Tl2SnCl6 (Fm-3m)
functional: DFT (PBEsol)
lattice constant a: 9.865 Å
density: 5.120 g/cm³
mean distance to the nearest neighbour: 2.672 Å
mean distance from Tl to its 12 nearest neighbours: 3.488 Å
observed: a = 9.99 Å (K2PtCl6 type (J1_1))

cubic dirubidium telluride, Te-site P (PTe), 1 of 8 replaced
functional: r2SCAN meta-GGA
lattice constant a: 8.508 Å
mean distance from the doped site to its 8 nearest neighbours: 3.599 Å
change in volume per atom: -1.634 %

3R-silver indium oxide, Ag-site Pb (PbAg), 1 of 7 replaced
functional: DFT (PBEsol)
lattice constant a: 3.277 Å
lattice constant c: 19.20 Å
mean distance from the doped site to its 2 nearest neighbours: 2.326 Å
change in volume per atom: 2.102 %

LiFeAs (lithium iron arsenide) (P4/nmm, No. 129)
functional: DFT (PBEsol)
remark: doubtful
lattice constant a: 3.736 Å
lattice constant c: 6.054 Å
observed: a = 3.76 Å

ZrPtSi2 (Pmc21)
functional: DFT (PBEsol)
lattice constant a: 3.050 Å
lattice constant b: 6.920 Å
lattice constant c: 6.139 Å

Li4AlTaO6 (Amm2, No. 38)
functional: DFT (PBEsol)
lattice constant a: 3.965 Å
lattice constant b: 10.33 Å
lattice constant c: 6.177 Å

Si3C5 (P-43m, No. 215), Si-site B (BSi), 1 of 12 replaced
functional: DFT (PBE)
lattice constant a: 4.171 Å
mean distance from the doped site to its 4 nearest neighbours: 1.725 Å
change in volume per atom: -2.561 %

tetragonal barium dioxide (I4/mmm, No. 139), O-site Cl (ClO), with 10% chlorine
functional: DFT (PBE)
lattice constant a: 3.825 Å
lattice constant c: 7.974 Å
mean distance from the doped site to its nearest neighbour: 2.493 Å
change in volume per atom: 13.00 %

brucite-type H2NiO2, Ni-site Cr (CrNi), 1 of 9 replaced
functional: rev-vdW-DF2
lattice constant a: 3.155 Å
lattice constant c: 4.458 Å
mean distance from the doped site to its 6 nearest neighbours: 2.006 Å
change in volume per atom: 1.060 %

CGe4Si7 (Cm, No. 8), Ge-site Ga (GaGe) (next to 2 Ge and 2 Si), with 8.33% gallium
functional: r2SCAN meta-GGA
lattice constant a: 14.11 Å
lattice constant b: 3.720 Å
lattice constant c: 9.066 Å
mean distance from the doped site to its 4 nearest neighbours: 2.360 Å
change in volume per atom: -0.120 %

AgAuY2O4 (P-6m2, No. 187), Y-site Sn (SnY), 1 of 8 replaced
functional: DFT (PBEsol)
lattice constant a: 3.496 Å
lattice constant c: 12.15 Å
mean distance from the doped site to its 6 nearest neighbours: 2.198 Å
change in volume per atom: -0.491 %

α-tungsten monocarbide, W-site Mo (MoW), with 5.56% molybdenum
functional: DFT (PBE)
lattice constant a: 2.920 Å
lattice constant c: 2.845 Å
mean distance from the doped site to its 6 nearest neighbours: 2.209 Å
change in volume per atom: -0.060 %

HfPtSi (Pnma, No. 62)
functional: DFT (PBE)
lattice constant a: 6.603 Å
lattice constant b: 3.904 Å
lattice constant c: 7.580 Å
observed: a = 6.55, b = 3.881, c = 7.505 Å (quoted from experiment, on the paper's own axes)

Ge4Si (I-4m2, No. 119)
functional: r2SCAN meta-GGA
lattice constant a: 3.980 Å
lattice constant c: 28.05 Å

CoNiSi2 (Pmc21, No. 26)
functional: DFT (PBEsol)
lattice constant a: 3.117 Å
lattice constant b: 5.741 Å
lattice constant c: 5.181 Å

SnWS3Se (P3m1, No. 156)
functional: r²SCAN+D3(BJ)
lattice constant a: 3.403 Å
lattice constant c: 12.40 Å